DFT results

## VCuAl [P4/nmm], -1.5% biaxial strain in the (100) plane
r²SCAN results
mean density of states in a window of roughly ±0.2 eV centred on EF: 0.508 states/eV per atom
total energy per atom referenced to zero strain: 4.436 meV atom⁻¹
direction-averaged in-plane stress σip (positive for tension): -3.231 GPa

## orthorhombic In3Ga2AsSb4 [Imm2]
PET-MAD-S 1.6 (machine-learned potential) results
enthalpy of formation: -0.24 eV atom⁻¹

## MnCr2SnO6 [R3]
GGA-PBEsol results
V/N: 10.5 Å³/atom

## MgNiC2 [P4/nmm]
HSE06 results
V/N: 10.2 Å³/atom

## monoclinic Ge3Si [P2_1/m], +2% isotropic strain within the (001) plane
GGA-PBEsol results
total energy per atom referenced to zero strain: 8.713 meV atom⁻¹
direction-averaged in-plane stress σip (positive for tension): 3.152 GPa

## hexagonal intermetallic Gd3YCd12 [P-6m2]
GGA-PBEsol results
enthalpy of formation: -0.31 eV atom⁻¹

## tetragonal CO2 [P4_2/mnm], at a pressure of 2 GPa
HSE06+D3 results
V/N: 12.9 Å³/atom
measured: CO2 (Pa-3) at ambient pressure: volume 14.82 Å³/atom (150 K, diffraction)

## hexagonal intermetallic Sc2PtPdGa2 [P-6m2]
PBEsol+DMFT results
largest screened d-shell local moment in the paramagnetic phase: 0.015 μB
largest instantaneous d-electron local moment: 0.772 μB
quasiparticle mass renormalization: 1.004

## Y2Ag [P-62m], at 2 GPa
GGA-PBEsol results
V/N: 25.5 Å³/atom

## VMn2Si [P4/mmm]
TM results
enthalpy of formation: -0.56 eV atom⁻¹

## monoclinic intermetallic MoPtCo [P2_1/m]
GGA-PBEsol results
enthalpy of formation: -0.20 eV atom⁻¹

## tetragonal intermetallic HfScIr2 [P4/mmm]
MS-B86bl results
remark: doubtful: it includes the strain energy of another functional's geometry
energy per atom referenced to the Fm-3m atomic arrangement: 1.243 meV atom⁻¹

## orthorhombic C4H16Cl6N2Pt [Immm], -0.8% [100] uniaxial strain
rVV10 results
remark: doubtful
me*: 1.48 m₀

## Rb4RuO4 [C2/m]
HSE06 results
enthalpy of formation: -1.22 eV atom⁻¹

## tetragonal intermetallic Ru2PtNiAl4 [P4mm]
HSE06 results
softest optical mode frequency at q = 0 (negative if unstable): 75.87 cm^-1

## Ti2TaNbNi2Al10 [I4/mmm]
GGA-PBEsol results
V/N: 15.0 Å³/atom

## tetragonal GdCdAsO [P4/nmm]
r²SCAN results
V/N: 19.3 Å³/atom

## tetragonal Y2NiPtGa4Al8 [I4/mmm]
r²SCAN results
enthalpy of formation: -0.63 eV atom⁻¹

## orthorhombic magnesium indium bromide (MgInBr3) [Pnma]
LDA results
V/N: 26.6 Å³/atom
measured: volume 28.69 Å³/atom (diffraction)

## orthorhombic Sn4C3O [Cmmm]
HSE06 results
remark: doubtful: it includes the strain energy of another functional's geometry
enthalpy of formation: 0.82 eV atom⁻¹

## orthorhombic molybdenum boride (MoB4) [Immm]
HISS results
bulk modulus B: 311 GPa

## tetragonal intermetallic TiW2Al5 [P4/mmm], +0.5% [110] uniaxial strain
optB88-vdW results
mean density of states in a window of roughly ±0.2 eV centred on EF: 0.637 states/eV per atom

## monoclinic Pb5SSe4 [C2/m], -1% isotropic strain within the (001) plane
PET-MAD-S 1.6 (machine-learned potential) results
V/N: 28.7 Å³/atom

## LiAgBa2Te2F2 [P-4m2]
GGA-PBEsol results
me*: 0.30 m₀